## NaCl-type LaSb
r²SCAN results
bulk modulus B: 55 GPa
measured: bulk modulus 71.5 GPa (powder, high-pressure X-ray diffraction)

## Ca₃Cu₂Ge₃O₁₂ (Ia3̄d)
r2SCAN+rVV10 results
density: 4.80 g cm⁻³
energy relative to the most stable decomposition products: 26 meV/atom
cohesive energy (E_coh): 5.17 eV per atom

## Hf₃TiN (C2/m), (111̄) face
r²SCAN results
surface energy γ: 1.91 J m⁻²

## beta-GeSe2 (P21/c), interstitial Mg
the study of a defect in DD-RSH-CAM (with r2SCAN+rVV10's lattice and size correction) results
E_C − E_D (DD-RSH-CAM): 1.45 eV
DD-RSH-CAM acceptor ionisation energy of the defect, measured from the valence band edge: 2.77 eV
depth of the deepest CTL from the closest band edge (DD-RSH-CAM functional): 1.45 eV

## NaCl-type PaAs
RPA on RPBE's orbitals, for r2SCAN's lowest face results
surface energy γ (RPA): 1.37 J m⁻²

## TmBi₃Nb₁₂O₃₆ (Cm), spin polarisation off
r2SCANh results
density: 6.31 g cm⁻³

## CaSnO3 (R-3)
r²SCAN results
remark: no self-trapped carrier was found
stabilization energy due to electron self-trapping: 0.00 eV

## α-Ta, (310) face
r²SCAN results
WF: 3.84 eV
measured: Ta (A2, Im-3m): work function 4.1 eV